Calculated properties

We ran HSE06 hybrid DFT on C₆Te₂F₁₂ (P2₁/c, #14) and found that its theoretical Eg^dir is 3.02 eV and its theoretical band-gap energy (incl. SOC) is 3.00 eV.
We ran HSE06 hybrid DFT on KCuZrSe3 (Cmcm) and found that its theoretical Eg^dir is 1.01 eV and its theoretical band-gap energy (incl. SOC) is 0.96 eV. Measurements on it find a band gap of 0.9 eV (powder, diffuse reflectance).
When TbSnO3Cl (C2/m) is calculated with r2SCAN meta-GGA, the volume per atom is 16.3 A^3/atom.
We ran r2SCAN meta-GGA on Ti2C (R-3m) and found that its volume per atom is 13.2 A^3/atom.
When PrSi (Pnma, #62) is calculated with r2SCAN meta-GGA (remark: 4f moments left out), the magnetic moment is 0.00 μB per atom. When PrSi (Pnma) is measured, the saturation moment per atom is 1.44 μB (FeB-type orthorhombic, single crystal, 2 K, isothermal magnetisation).
We ran r2SCAN meta-GGA on Cu₂RhLi (Cmmm, #65) and found that its elongation of the Wulff polyhedron is 1.02, its Wulff shape flatness is 1.1, its percentage area of the main crystallographic form in the equilibrium habit is 34 %, its ⟨γ⟩_Wulff is 1.529 J/m2, its ΔEf (5 nm particle) is 0.071 eV/atom and its Wadell sphericity of the Wulff polyhedron is 0.94.
We ran r2SCAN+rVV10 on the (102) surface of InSeS (P21/c) and found that its depth of the conduction band minimum below the vacuum level in semilocal DFT is 4.61 eV and its IE (semilocal DFT) is 6.08 eV.
We ran r2SCAN meta-GGA on SnMg₂GeP₄ (I4̄, #82) (elements: Mg and Sn) and found that its lowest E_f(Mg_Sn + Sn_Mg) is 0.96 eV.
When cubic ScN is calculated with r2SCANh, the volume per atom is 11.3 A^3/atom. Measurements on ScN (Fm-3m) find a volume of 10.94 Å³/atom (diffraction).
When La3SbS6 (Cmc21) is calculated with r2SCAN+rVV10, the magnetic moment is 0.00 μB per atom.
When a Nb_In center in beta-In₂S₃ is calculated with the study of a defect in HSE06 (with r2SCAN's lattice and size correction), the HSE06 donor charge transition level below the conduction band minimum is 0.48 eV and the ionisation energy of the defect's deepest level with respect to the nearer band edge (HSE06) is 0.70 eV.
We ran r2SCANh on Zn₁₆GeSi₇O₃₂ (I4̄, #82) and found that its formation energy from the elements is -2.22 eV/atom.
When GaCu₃ (Pmmn, #59) is calculated with r2SCAN meta-GGA, the magnetic moment is 0.00 μB per atom.
We ran r2SCAN+rVV10 on Hg8Zn3CoTe12 (P1) and found that its magnetic moment is 0.00 μB per atom.
We ran r2SCAN0 on Pr₇LaCs₂₄O₂₄ (Cm, #8) and found that its volume per atom is 28.4 A^3/atom.
When CaCs₄I₆ (R3̄c, #167) is calculated with r2SCAN+rVV10, the ρ is 4.06 g/cc, the decomposition energy ΔEd (compound minus competing phases) is 4 meV per atom and the energy of cohesion is 3.10 eV/atom.
We ran r2SCAN meta-GGA on Ti₂HfN (C222₁, #20) and found that its formation energy from the elements is -1.07 eV/atom.
We ran HSE06 hybrid DFT on TaSr₂KO₅ (Immm, #71) and found that its theoretical energy band gap is 4.92 eV.
When the (210) surface of TiCuGe (Pnma) is calculated with r2SCAN meta-GGA, the surface energy γ is 1.47 J/m2.
When the (100) surface of Ga₃Co₂Nd (Cmcm, #63) is calculated with r2SCAN meta-GGA, the adsorption energy of the undissociated NH₃ molecule with the r²SCAN meta-GGA is -0.88 eV.
We ran r2SCAN+U on Mo₂Zn₃O₉ (P2₁/m, #11) and found that its bulk elastic modulus is 52 GPa.
When the (130) surface of Nb4BeC2 (Cmcm) is calculated with r2SCAN meta-GGA (remark: on (130), with the saddle 0.73 eV below the gas), the activation barrier Ea for dissociative adsorption of NH₃(g) calculated with the r2SCAN functional is 0.00 eV.
We ran r2SCANh on BiSb3Se6 (P21/m) and found that its magnetic moment is 0.00 μB per atom.
We ran r2SCANh on NiMg₁₅S₁₆ (I4/mmm, #139) (no spin) and found that its volume per atom is 17.4 A^3/atom.